potassium manganate [Pnma], bands: r2scan, kelvin: 600 | r2SCAN+DMFT on the frontier bands at 600 K | instantaneous on-site magnetic moment along a single axis from dynamical mean-field theory applied to the frontier bands: 1 Bohr magnetons
vanadium(III) chloride [R-3] | PBEsol+DMFT on the frontier bands at 600 K, paramagnetic | instantaneous on-site magnetic moment along a single axis from dynamical mean-field theory applied to the frontier bands: 2 Bohr magnetons | paramagnetic band gap from DMFT on the frontier bands: 2.6 eV | frontier-band DMFT long-time local moment: 2 Bohr magnetons; vs measured: VCl3 (R-3): band gap = 2.08 eV (film, 1 layer, 4.3 K, scanning tunnelling spectroscopy)